Simulation summary

intermetallic VCoRu2 (space group P4/mmm) / DFT (r2SCAN) / imaginary part of the interband dielectric function at 3 eV: 27 / imaginary part of the interband dielectric function at 5 eV: 8.0
YCoIrGe2 (yttrium cobalt iridium germanide) (space group I-4m2) / DFT (r2SCAN) / electronic density of states at the Fermi level N(EF): 0.47 per eV per atom
Ba7AgBi2O2 (barium silver bismuth oxide) (space group I4/mmm) / r²SCAN+rVV10 / calculated band-gap energy (incl. SOC): 0.00 eV
CsRbTiS3 (space group C2/m) / r²SCAN+rVV10 / conduction-band effective mass: 4.50 m0
Sr2Au2BiP (strontium gold bismuth phosphide) (space group P-6m2) / r²SCAN+rVV10 / average volume of strontium atoms by Bader partitioning: 19.3 Å^3 / average volume of gold atoms by Bader partitioning: 28.9 Å^3 / average volume of bismuth atoms by Bader partitioning: 33.2 Å^3 / average volume of phosphorus atoms by Bader partitioning: 28.0 Å^3
CoO9P3 (space group Pccn) / r²SCAN+U / enthalpy of formation: -2.15 eV/atom
Fe4Ge2Hf3Si2 (space group Immm) / DFT (r2SCAN) / magnetization M: 0.00 μ_B/atom
LaTmS3 (lanthanum thulium sulfide) (space group P21/m) / hybrid DFT (HSE06) (remark: 4f levels left out) / calculated bandgap: 1.48 eV; vs measured: LaTmS3 (Pnma): band gap = 1.6 eV (diffuse reflectance)